Calculated properties

Calculations on S substituting for O (next to 1 Ge and 1 Hf) in Sr3HfGe2O9 (space group P-3m1) (1 in 27) with r2SCAN+D3(BJ) yield a computed widest gap near the Fermi level of 2.806 eV and a computed gap between filled and empty levels of 2.806 eV.
Calculations on substitutional manganese on the hafnium site (Mn_Hf) (13-fold site) in Hf5Te4 (hafnium telluride) (space group I4/m) (1 in 15) with r2SCAN+rVV10 (remark: doubtful: it includes the strain energy of another functional's geometry) yield a substitution energy of 1.1 eV.
Calculations on the (11-20) facet of Fe7Co intermetallic (space group P-6m2) (4.9 Å film) with HSE06 (remark: doubtful) yield a work function of 4.4 eV.
Calculations on the (11-20) facet of TiTa2Ru4Al intermetallic (space group R-3m) (10.9 Å film) with HISS yield a computed band gap of 0.0 eV.
With r2SCAN, we obtain for a neutral vacancy on the bismuth sublattice (V_Bi) in Sc4BiSb2 (scandium bismuth antimonide) (space group I-42d) (28-atom cell) a mean outward shift of the defect site's first shell of neighbours of 0.010 Å and a largest shift of a host atom of 0.079 Å.
Calculations on the (110) surface of MgScIrNi (space group F-43m) (8.8 Å film) with PBEsol yield a work function of 4.0 eV.
Calculations on substitutional magnesium on the palladium site (Mg_Pd) in MoSi2-type Ti2Pd (1 in 9) with PBEsol (remark: doubtful) yield a substitution energy of 2.0 eV.
With PBEsol, we obtain for a neutral Ge vacancy (next to 1 Si and 3 Sn) in SnGe4Si9 (space group R3m) (42-atom cell, from the pure elements) a formation energy of 0.4 eV.
Calculations on PdF4 (palladium fluoride) (space group Fdd2) with r2SCAN yield a lattice constant a of 9.159 Å, a lattice constant b of 9.426 Å and a lattice constant c of 5.793 Å. In the lab, it shows a = 9.24, b = 9.339, c = 5.828 Å (diffraction, on the paper's own axes).
With PBEsol, we obtain for the (110) facet of LiAlTe2 (lithium aluminum telluride) (space group I-42d) (11.2 Å film) an electron affinity of 3.7 eV.
Calculations on substitutional sulfur (S_Ge) (site 1 of 2) in 4H-Ge (1 in 32) with HSE06 (remark: doubtful: it includes the strain energy of another functional's geometry) yield a substitution energy of 1.5 eV.
Calculations on an isolated sheet of FeNiTe (iron nickel telluride) (space group P-3m1) (1 layer) with LDA yield a formation energy of 0.0 eV/atom.
Calculations on an isolated sheet of WSnS4 (tungsten tin sulfide) (space group Cm) (1 layer) with rMS-RPBEl (remark: doubtful: it includes the strain energy of another functional's geometry) yield a formation energy of -0.2 eV/atom.
With rVV10, we obtain for the (11-20) facet of YGaN2 (yttrium gallium nitride) (space group P3m1) (3.5 Å film) an electron affinity of 2.4 eV.
With PET-OMat-S (machine-learned potential), we obtain for ordered Cd0.6Zn0.4Se0.4Te0.6 (space group Imm2) a shear modulus (Hill average) of 16.95 GPa, a Young's modulus (Hill average) of 44.69 GPa, a Poisson's ratio (Hill average) of 0.318, a longitudinal speed of sound in a polycrystal of 3.422 km/s, a transverse speed of sound in a polycrystal of 1.767 km/s and an elastic Debye temperature of 187.8 K.
With r2SCAN, we obtain for ordered Mg0.75Cd0.25S (space group P-43m) an elastic Debye temperature of 314.0 K.